formula & symmetry & case & functional & remark & result & observed \\
\hline
rhombohedral Zn8SSe7 & R3m & neutral Vac_Zn (site 6 of 8), supercell of 48 atoms & DFT-PBEsol & - & theoretical largest energy gap near the Fermi level 0.998 eV; theoretical energy gap between occupied and unoccupied states 0.000 eV & - \\
monoclinic AgRhF4 & C2/c & - & DFT-HSE06 & - & theoretical largest energy gap near the Fermi level 3.206 eV; theoretical energy gap between occupied and unoccupied states 3.206 eV & - \\
trigonal Sc2GaAl3N6 & P3m1 & - & DFT-HSE06 & - & theoretical largest energy gap near the Fermi level 2.221 eV; theoretical energy gap between occupied and unoccupied states 2.221 eV & - \\
GeSi4 & I-4m2 & P substituting for Ge, 1 in 10 & BEEF-vdW & - & theoretical largest energy gap near the Fermi level 0.688 eV; theoretical energy gap between occupied and unoccupied states 0.000 eV & Si0.8Ge0.2 (alloy, amorphous): optical gap = 1.62 eV (film, hydrogenated (a-Si1-xGex:H), glow discharge) \\
As2S2Se & - & Zn_As (site 2 of 2) in a sheet, 1 out of 8 & DFT-PBEsol & - & theoretical largest energy gap near the Fermi level 1.642 eV; theoretical energy gap between occupied and unoccupied states 0.113 eV & - \\
monoclinic Ga2AlNP2 & Cm & neutral Vac_Ga (site 1 of 4), supercell of 36 atoms & r2SCAN-L & - & theoretical largest energy gap near the Fermi level 0.393 eV; theoretical energy gap between occupied and unoccupied states 0.000 eV & - \\
monoclinic In3Al5PAs7 & Pm & - & SCAN & - & theoretical largest energy gap near the Fermi level 1.424 eV; theoretical energy gap between occupied and unoccupied states 1.424 eV & - \\
LaCuOTe & P4/nmm & neutral O vacancy, 32-atom cell & DD-RSH-CAM & - & theoretical largest energy gap near the Fermi level 1.360 eV; theoretical energy gap between occupied and unoccupied states 1.360 eV & undoped LaCuOTe (P4/nmm): band gap = 2.31 eV (293 K, optical absorption edge) \\
tetragonal EuFCl & P4/nmm & Br_Cl, 1 out of 8 & DFT-HSE06 & - & theoretical largest energy gap near the Fermi level 2.891 eV; theoretical energy gap between occupied and unoccupied states 2.891 eV; cell spin magnetic moment 56 μB; largest on-site spin moment 6.865 μB & - \\
monoclinic MgCd4HgTe6 & Cm & P_Te (site 1 of 6), 1 out of 18 & DFT-HSE06 & - & theoretical largest energy gap near the Fermi level 1.364 eV; theoretical energy gap between occupied and unoccupied states 0.000 eV & - \\
cubic Hf3SiO8 & P-43m & neutral Vac_O (3-fold site), supercell of 48 atoms & r2SCANh & - & theoretical largest energy gap near the Fermi level 2.927 eV; theoretical energy gap between occupied and unoccupied states 2.613 eV & - \\
trigonal In4Se3S & P3m1 & neutral H_i, supercell of 32 atoms & rev-vdW-DF2 & doubtful: the moment doesn't fit the electron count, so bands are partly filled on this k-mesh & theoretical largest energy gap near the Fermi level 0.246 eV; theoretical energy gap between occupied and unoccupied states 0.000 eV & - \\
triclinic Mg3Cd4S4Se3 & P1 & neutral Vac_Se (next to 3 Cd and 1 Mg), supercell of 28 atoms & DFT-HSE06 & - & theoretical largest energy gap near the Fermi level 2.072 eV; theoretical energy gap between occupied and unoccupied states 2.072 eV & - \\
tetragonal CuAsO4 & I-4 & Au_Cu, 1 out of 4 & DFT-r2SCAN & - & theoretical largest energy gap near the Fermi level 1.303 eV; theoretical energy gap between occupied and unoccupied states 0.949 eV & - \\
tetragonal BaSrCa2Sb2O & I4mm & N_O, 1 out of 5 & N12 & - & theoretical largest energy gap near the Fermi level 0.414 eV; theoretical energy gap between occupied and unoccupied states 0.000 eV & - \\
monoclinic Ba2LaTaO6 & C2/m & Nb_Ta, 1 out of 4 & DFT-PBEsol & - & theoretical largest energy gap near the Fermi level 3.344 eV; theoretical energy gap between occupied and unoccupied states 3.344 eV & - \\
orthorhombic Na3LiI4 & Cmmm & Pb_Na (site 2 of 2), 1 out of 12 & evGW@r2SCAN & - & theoretical largest energy gap near the Fermi level 2.975 eV; theoretical energy gap between occupied and unoccupied states 2.613 eV & - \\
monoclinic CoVO4 & C2/m & Hf_V, 1 out of 6 & DFT-HSE06 & - & theoretical largest energy gap near the Fermi level 2.372 eV; theoretical energy gap between occupied and unoccupied states 2.372 eV; cell spin magnetic moment 1 μB; largest on-site spin moment 0.829 μB & - \\
α-Cu3V2O8 & P-1 & Bi substituting for V, 1 in 4 & DFT-r2SCAN & doubtful & theoretical largest energy gap near the Fermi level 0.716 eV; theoretical energy gap between occupied and unoccupied states 0.716 eV & undoped Cu3V2O8 (P-1): band gap = 2.18 eV (powder, diffuse reflectance) \\
delafossite ScCuO2 & R-3m & Lu substituting for Sc, 1 in 7 & DFT-HSE06 & - & theoretical largest energy gap near the Fermi level 3.647 eV; theoretical energy gap between occupied and unoccupied states 3.647 eV & undoped ScCuO2 (3-layer polytype, R-3m): optical gap = 3.88 eV (powder, UV-vis absorption spectra) \\
monoclinic Hf2Sn2S5Se3 & Pm & neutral Vac_Se (site 1 of 3), supercell of 24 atoms & DFT-r2SCAN & - & theoretical largest energy gap near the Fermi level 0.732 eV; theoretical energy gap between occupied and unoccupied states 0.732 eV & - \\
monoclinic In7AlP4As4 & Pm & neutral Vac_In (site 7 of 7), supercell of 32 atoms & DFT-HSE06 & doubtful: the moment doesn't fit the electron count, so bands are partly filled on this k-mesh & theoretical largest energy gap near the Fermi level 0.483 eV; theoretical energy gap between occupied and unoccupied states 0.000 eV; cell spin magnetic moment 2 μB; largest on-site spin moment 0.301 μB & - \\
anatase-type SnO2 & I4_1/amd & neutral O_i, supercell of 30 atoms & DFT-PBEsol & - & theoretical largest energy gap near the Fermi level 0.987 eV; theoretical energy gap between occupied and unoccupied states 0.987 eV & undoped SnO2 (rutile, P42/mnm): band gap = 3.7 eV (0 K) \\
zircon-type BiVO4 & - & Br_O, 1 out of 24 & DFT-HSE06 & - & theoretical largest energy gap near the Fermi level 2.527 eV; theoretical energy gap between occupied and unoccupied states 2.527 eV; cell spin magnetic moment 1 μB; largest on-site spin moment 0.725 μB & - \\